With DFT-LDA, we obtain for AlNi (C2/m) (-3% biaxial strain in the (001) plane) a density of states within about 0.2 eV of the Fermi level of 0.373 states/eV per atom.
Calculations on infinite-layer LaNiO<sub>2</sub> (at 15 GPa) with r2SCAN meta-GGA yield a lattice constant a of 3.858 Å, a lattice constant c of 3.256 Å, a density of 7.867 g/cm³, a mean distance to the nearest neighbour of 2.078 Å, a shortest distance from La to its first shell of neighbours of 2.524 Å and a longest distance from La to its first shell of neighbours of 2.524 Å. Measurements on LaNiO2 (infinite-layer tetragonal, P4/mmm) at ambient pressure find a = 3.958, c = 3.363 Å (300 K, powder XRD).
With PET-OMat-S (machine-learned potential), we obtain for Fe3Al2Si (P-3m1) a formation energy of -0.4 eV per atom.
Calculations on V<sub>2</sub>B (I4/mcm) with r2SCAN meta-GGA yield a volume of 10 Å³ per atom.
With HSE06 hybrid DFT, we obtain for CdHgZn<sub>2</sub>Te<sub>4</sub> (Pm) (-2.4% biaxial strain in the (001) plane) a volume of 31 Å³ per atom.
Calculations on Sr<sub>2</sub>Cr<sub>3</sub>O<sub>3</sub>S<sub>2</sub> (Pbam) with PBEsol+DMFT yield a calculated band gap of 0.8 eV.
Calculations on CsMgP (P4/nmm) with r²SCAN+D4 yield a volume of 29 Å³ per atom.
Calculations on Nb<sub>6</sub>Mn<sub>7</sub> (R-3m) with HSE06 hybrid DFT yield a calculated band gap of 0.0 eV.